formula	space group	case	functional	bulk modulus [GPa]	lab value
Hf5Se4	No. 87	-	PET-OMat-S (machine-learned potential)	89	-
RaNiCl6	No. 166	-	PET-MAD-S 1.6 (machine-learned potential)	25	-
NbSe	P63/mmc	on the lattice of NbS	PET-OMAD-S (machine-learned potential)	276	-
CdAlSbSe	R3m	-	DFT-PBEsol	52	-
Ta2RuGe2	P4/mbm	on the lattice of Hf2RuGe2	DFT-PBEsol	152	-
CrMn2Ir3	No. 38	-	MACE-MPA-0 (machine-learned potential)	191	-
InV4Cu3O12	No. 204	-	DFT-PBEsol	229	-
LaAlO3	No. 11	-	DFT-HSE06	126	LaAlO3 (R-3c): bulk modulus 190 GPa
Cu6GeWSe8	No. 216	-	PET-OMAD-S (machine-learned potential)	54	-
fcc Au	-	-	MACE-MPA-0 (machine-learned potential)	135	bulk modulus 171 GPa (isothermal)
K2NbRuO6	No. 225	-	DFT-r2SCAN	193	-
HfMo7	No. 123	-	MACE-MPA-0 (machine-learned potential)	290	-
MoNi3	No. 194	-	MACE-MPA-0 (machine-learned potential)	205	-
PbH2S2	No. 164	-	DFT (LDA)	23	-
tetragonal AgGaS2	-	-	PET-OMat-S (machine-learned potential)	60	bulk modulus 67 GPa (chalcopyrite)
Ga2GeN	P63/mmc	-	MACE-MPA-0 (machine-learned potential)	66	-